Simulation summary

Calculations on the (110) face of PdTa (space group P4/nmm) (7.0 Å film) with HSE06 yield a density of states within about 0.2 eV of the Fermi level of 0.520 states/eV per atom. Calculations on Mg2RhAl3 (space group P63/mmc) with r2SCAN yield a density of states within about 0.4 eV of the Fermi level of 0.361 states/eV per atom. With DD-RSH-CAM, we obtain for copper substituting for silver in Ag2GeS4Sr (space group I222) (1 in 8) a theoretical widest gap near the Fermi level of 2.021 eV and a theoretical gap between filled and empty levels of 2.021 eV. Measurements on undoped Ag2GeS4Sr (tetragonal) find a band gap of 1.73 eV. With HSE06, we obtain for AuPdTi3Zr (space group I4/mmm) (remark: doubtful: it relaxed to a cell whose proportions differ from the given one's by over 8%) a formation energy of -0.42 eV per atom. Calculations on the (11-20) surface of HoTlS2 (space group R-3m) (4.0 Å film) with r2SCAN (remark: not the ground state) yield an electron affinity of 4.14 eV. With r2SCAN, we obtain for KNi2SeTe (space group Cmcm) a density of states within about 0.4 eV of the Fermi level of 0.850 states/eV per atom. Calculations on substitutional chlorine in diamond cubic Si (1 in 32) with PBEsol (remark: doubtful) yield a net spin moment of the cell of 0.330 μB and a largest spin moment on one atom of 0.025 μB. Calculations on a neutral Mg vacancy (next to 1 Se and 3 Te) in Mg2Cd2SeTe3 (space group C2) (32-atom cell) with r2SCAN (remark: doubtful: the moment doesn't fit the electron count, so bands are partly filled on this k-mesh) yield a net spin moment of the cell of 1.695 μB and a largest spin moment on one atom of 0.306 μB. With r2SCAN, we obtain for Br substituting for Se (site 1 of 6) in a sheet of WMo4S4Se6 (1 in 12) (remark: doubtful) a net spin moment of the cell of 1 μB and a largest spin moment on one atom of 0.610 μB. With rev-vdW-DF2+U+SOC, we obtain for N3Y2Zr2 (space group C2/m) a density of states within about 0.4 eV of the Fermi level of 0.389 states/eV per atom. With PBEsol, we obtain for Pt2SnU2 (space group P4/mbm) a theoretical band gap of 0.00 eV. As measured, Pt2SnU2 (P42/mnm) has a band gap of 0 eV (a metal, no gap). With PBEsol, we obtain for lead substituting for scandium in AlGa2N4Sc (space group Pm) (1 in 4) a theoretical widest gap near the Fermi level of 1.532 eV and a theoretical gap between filled and empty levels of 0.000 eV. Calculations on the (001) face of EuH2 (space group Pnma) (6.9 Å film) with HSE06 yield a net magnetic moment of 2.33 μB per atom. Calculations on a neutral mercury self-interstitial in Hg19Rb5 (space group I4/m) (24-atom cell, Rb-rich) with PET-OMat-S (machine-learned potential) yield a formation energy of 0.44 eV. Calculations on a slab model of the (001) surface of HfMo2Nb6 (about 9 Å thick (on the ordered crystal's own axes)) with HSE06 yield a work function of 3.56 eV. Calculations on CoPdPt4 (space group P4/mmm) with HSE06 yield a density of states within about 0.4 eV of the Fermi level of 0.564 states/eV per atom, a spin polarisation near the Fermi level of -32.92 % and a largest spin moment on one atom of 2.398 μB. Calculations on MgPbSSe (space group P-6m2) (under +1.6% of biaxial strain in the (0001) plane (on the ordered crystal's own axes)) with PBEsol yield a lattice constant a of 3.982 Å and a lattice constant c of 13.70 Å. With PBEsol, we obtain for the (110) surface of antifluorite Li2S (space group Fm-3m) (12.0 Å film) a surface energy of 0.57 J/m². With LDA, we obtain for a slab model of the (100) surface of CoSe2 (about 9 Å thick, with S for the outermost Se) a density of states within about 0.2 eV of the Fermi level of 0.751 states/eV per atom. With PBEsol, we obtain for CuGe2PtSr (space group I-4m2) a volume of 18.9 Å³ per atom. Calculations on the (001) surface of Ca6Pt5Au (space group Immm) (22.0 Å film) with r2SCAN+SOC yield a density of states within about 0.2 eV of the Fermi level of 0.201 states/eV per atom. With PBEsol, we obtain for the (001) face of BaMgS2 (space group Pmmn) (9.4 Å film) a theoretical smallest direct gap of 2.090 eV. Calculations on tin substituting for titanium in L12 Al3Ti (space group Pm-3m) (1 in 8) with rev-vdW-DF2 yield a density of states within about 0.4 eV of the Fermi level of 0.563 states/eV per atom. With PBEsol, we obtain for the (100) face of Mn4NbP2 (space group P4_2/mnm) (10.0 Å film) (remark: doubtful) a surface energy of 2.65 J/m².